VCr intermetallic (Pm3̄m) / revTPSS / volume 12 Å³ per atom
Sr2CuSi3 (Fmmm) / r2SCAN / volume 23 Å³ per atom
YNb₂Al₄ intermetallic (I4/mmm) / r2SCAN / volume 19 Å³ per atom
ZnInAsSe (Pmn21) / HSE06 / volume 26 Å³ per atom
AuInSe₂ (gold indium selenide) (I4̄2m) / r2SCAN+rVV10 / volume 28 Å³ per atom
Pt2ZnGa2 (P-3m1) / r2SCAN+rVV10 / volume 16 Å³ per atom
Ti₄Mn₂Si₅ (titanium manganese silicide) (Ibam) / r2SCAN / volume 14 Å³ per atom
2H delafossite AgAlO₂ / r2SCAN0 / volume 11 Å³ per atom [measured: volume = 11.09 Å³/atom (diffraction)]
Ta2NiSe7 (C2/m) / r2SCAN+rVV10 / volume 22 Å³ per atom
BiZn₂VO₆ (bismuth zinc vanadium oxide) (P1̄) / r2SCAN / volume 13 Å³ per atom
Ag₂O₃ (silver oxide) (Fdd2) / HSE06 / volume 13 Å³ per atom [measured: volume = 12.36 Å³/atom (diffraction)]
BaGa₂Se₄ (barium gallium selenide) (Cccm) / r2SCAN+rVV10 / volume 29 Å³ per atom
chalcopyrite CuAlSe2 (I-42d) / r2SCAN / volume 22 Å³ per atom [measured: volume = 21.54 Å³/atom (diffraction)]
MgPt₃ intermetallic (Pm3̄m) / r2SCAN / volume 15 Å³ per atom [measured: MgPt3 (P4/mmm): volume = 14.00 Å³/atom (diffraction)]
La₂GaN₃ (lanthanum gallium nitride) (C2/c) / r2SCAN / volume 16 Å³ per atom
Co(NO₃)₂·2H₂O (P2₁/c) / r2SCAN+U+rVV10 / volume 9 Å³ per atom
Li2HgPb (F-43m) / r2SCAN+rVV10 / volume 20 Å³ per atom
La3Ir2Zn3 (Cmcm) / r2SCAN / volume 23 Å³ per atom
chalcopyrite CuAlTe₂ / r2SCAN / volume 27 Å³ per atom
La4O4TeS2 (Amm2) / r2SCAN / volume 21 Å³ per atom
AcMn₂O₆ (actinium manganese oxide) (P3̄1m) / r2SCAN / volume 13 Å³ per atom
Ca₄In₂N (calcium indium nitride) (I4₁/amd) / r2SCAN / volume 25 Å³ per atom
Fe₃CoAl₄ intermetallic (P4/mmm), spin polarization neglected / r2SCAN / volume 11 Å³ per atom
HfTiNi6 (P63/mmc) / r2SCAN / volume 12 Å³ per atom